First-principles data

* AlSb₂AsTe₅ [P3m1]: rev-vdW-DF2 volume 30 Å³ per atom
* stishovite (SiO2) [P42/mnm]: HSE06@PBE calculated band gap 7.2 eV [observed: optical gap 8.75 eV (single crystal, 290 K, optical absorption threshold)]
* PdSnSe [P2₁3]: MACE-MPA-0 (machine-learned potential) volume 22 Å³ per atom
* Hf₃VS₈ [P2/m]: PBE+D3(BJ) energy of formation -1.5 eV per atom